Calculated properties

- CuInSn in P4/nmm: r2SCAN-L density of states within about 0.4 eV of the Fermi level 0.354 states/eV per atom
- V$_2$IrNi$_2$Si$_4$ in P3m1: SevenNet-l3i5 (machine-learned potential) volume 14 Å³/atom
- Y$_6$Ga$_2$N in Fm$\bar{3}$m: GGA-PBEsol volume 23 Å³/atom
- Sc$_2$GeSe$_4$ in Fd$\bar{3}$m: GAM lowest optical phonon at the zone centre (negative if imaginary) 70.43 cm⁻¹
- Zr$_3$Co$_3$Zn$_2$Hg in Amm2, -3% biaxial strain in the (001) plane: SevenNet-l3i5 (machine-learned potential) energy relative to the unstrained cell 10.12 meV/atom, mean in-plane stress, positive in tension -3.621 GPa
- HfZrGa2 in I41md: GGA-PBEsol energy relative to the I-4m2 order -0.053 meV/atom
- Fe$_3$Co$_2$Pd in P$\bar{3}$m1: GGA-PBEsol magnetic moment 2.0 μB/atom
- Pb$_3$SnS$_3$Se in R3m: PET-OMAD-S (machine-learned potential) (remark: without LO-TO splitting) highest zone-center phonon 217 cm-1
- KUF$_6$ in R$\bar{3}$: SevenNet-l3i5 (machine-learned potential) elastic constant C44 4.45 GPa, Poisson's ratio (Hill average) 0.313, longitudinal speed of sound in a polycrystal 2.112 km/s, transverse speed of sound in a polycrystal 1.101 km/s, elastic Debye temperature 139.6 K
- Ti$_3$Pt in Cmcm: r²SCAN density of states within about 0.2 eV of the Fermi level 1.136 states/eV per atom, shear modulus (Hill average) 25.54 GPa, Young's modulus (Hill average) 72.12 GPa, Poisson's ratio (Hill average) 0.412, longitudinal speed of sound in a polycrystal 4.524 km/s, transverse speed of sound in a polycrystal 1.751 km/s
- EuSrTi2O6 in I-42m, at 2 GPa: PET-OMat-S (machine-learned potential) volume 12 Å³/atom
- Ca$_2$ReRh$_3$ in R$\bar{3}$m: WC density of states within about 0.2 eV of the Fermi level 0.532 states/eV per atom
- Mg2GaSbN4 in Pm: M08-SO computed band gap 4.2 eV
- MnB4 in Pnnm: GGA-PBEsol volume 7 Å³/atom [measured: MnB4 (C2/m): volume 7.33 Å³/atom (diffraction)]
- Ti$_2$Nb$_2$CrN$_5$ in R$\bar{3}$m, R-3m order with 29% unlike pairs: GGA-PBEsol density of states within about 0.4 eV of the Fermi level 0.431 states/eV per atom, spin polarisation near the Fermi level -1.97 %, largest spin moment on one atom 1.966 μB
- TiNiCo$_2$ in P4/mmm, at 5 GPa: PBEsol+SOC density of states within about 0.2 eV of the Fermi level 0.998 states/eV per atom, largest spin moment on one atom 0.816 μB, largest orbital moment on one atom, in size 0.044 μB
- AlB2-type niobium diboride, +1.5% shear strain between [11-20] and [0001]: GGA-PBEsol density of states within about 0.2 eV of the Fermi level 0.339 states/eV per atom, mean Fermi velocity 8.248 10⁵ m/s, energy relative to the unstrained cell 1.564 meV/atom, shear stress 3.661 GPa
- Li2RhGa in F-43m: HSE volume 13 Å³/atom [measured: volume 13.72 Å³/atom (diffraction)]
- ErPt2Zn3 in P6/mmm: GGA-PBEsol volume 17 Å³/atom
- VNi$_2$Al in P4/mmm, -2% biaxial strain in the (001) plane: r²SCAN strain normal to the (001) plane 2.851 %
- BaCu$_2$O$_2$ in I4$_1$/amd, on the lattice of SrCu2O2: optB88-vdW electron effective mass 0.29 m_e
- C$_5$H$_8$F$_4$N$_2$O in C2/c, at 0.5 GPa: HSE06+D3(BJ) computed band gap 6.4 eV
- Ir$_7$Hg in Fm$\bar{3}$m: MS2 density of states within about 0.2 eV of the Fermi level 0.997 states/eV per atom
- Sn4Ta4TeSe3 in I4mm, +1% biaxial strain in the (001) plane: r2SCAN+D3(BJ) volume 23 Å³/atom
- Ti$_3$NbC$_2$N$_2$ in R$\bar{3}$m: PET-OMAD-S (machine-learned potential) volume 10 Å³/atom
- Hf$_4$Al$_3$ in P6/mmm: LAK volume 20 Å³/atom
- Hf2MnPt9 in P4/mmm: BEEF-vdW formation energy -0.8 eV/atom
- ordered Hf$_{0.5}$Zr$_{0.5}$Si in P4/mmm, +2% uniaxial strain along [100]: GGA-PBEsol density of states within about 0.2 eV of the Fermi level 0.247 states/eV per atom, mean Fermi velocity 3.813 10⁵ m/s, energy relative to the unstrained cell 2.138 meV/atom, uniaxial stress, positive in tension 1.436 GPa
- yttrium(III) chloride in P6$_3$/m: GGA-PBEsol density 3.522 g/cm³, mean distance to the nearest neighbour 2.750 Å, lattice constant a 7.335 Å, lattice constant c 3.952 Å, mean distance from the Y site to its 9 nearest neighbours 2.805 Å [measured: YCl3 (C2/m): density 2.67 g/cm³]
- CsSrCaO$_6$Br in R3, on the lattice of CsSrCaO6I: GGA-PBEsol electron effective mass 0.81 m_e
- Ba$_2$MgBi$_2$ in Cmc2$_1$: r²SCAN lattice constant a 5.006 Å, lattice constant b 18.73 Å, lattice constant c 8.635 Å, density 5.881 g/cm³, mean distance to the nearest neighbour 3.197 Å, shortest distance from Mg to its first shell of neighbours 2.959 Å
- Ta2Ir in I4/mmm: r²SCAN volume 17 Å³/atom